r²SCAN+rVV10 predicts that ScGeTe3 in P21/m has a bulk modulus of 30 GPa.

r²SCAN+rVV10 gives La2SbBr2 in R-3m a volume of 35 Å³ per atom.

r2SCAN predicts that SrPtSb in P-6m2 has a volume of 27 Å³ per atom.

r²SCAN+rVV10 gives the (20-1) surface of SbB3O6 in C2 a surface energy of 0.8 J/m².

Experimentally, Al2O3 (R-3c) has a mean surface energy of 1 J/m² (from equilibrium with liquid nickel, sessile drop). r2SCAN predicts that the (0001) surface plane of corundum (aluminium oxide) has a surface energy of 1.9 J/m².

LDA gives the (11-20) surface plane of AlB2-type zirconium boride in P6/mmm a surface energy of 4.0 J/m².

As measured, CuP2 (monoclinic, P21/c) has an electronic permittivity of 10.5 (film, 300 K, spectroscopic ellipsometry). r2SCAN gives copper diphosphide (CuP2) in P21/c an electronic permittivity by r2SCAN of 14.49.

r2SCAN predicts that the H(i) defect in Ir3Si2 in P-3m1 has a binding energy of one added H atom of -0.80 eV, a volume that one added H atom takes up of 2.2 Å³ and a change of the cell's net moment with one H atom added of 0.00 μB.

r2SCAN gives the (0 1 0) surface plane of Zn16Si16Sb31N in C2 (remark: may be polar) a surface energy of 0.7 J/m².

HSE06 without dispersion (on r²SCAN+rVV10's structures) gives SrBi2O4 in C2/m (scheme: MBD-FI, parts: layers) an exfoliation energy in HSE06 without a dispersion term of 0.9 meV/Å².

RPBE gives the (110) surface of RhCuAl2 in Fm-3m (slab: large) an adsorption energy of O by RPBE of -0.694 eV.

r²SCAN+rVV10 gives SrFeTeO6 in C2 a largest atomic moment of 3.11 μB, a magnetisation of 0.00 T and a lead of parallel spins over the best other order of -5 meV per magnetic atom.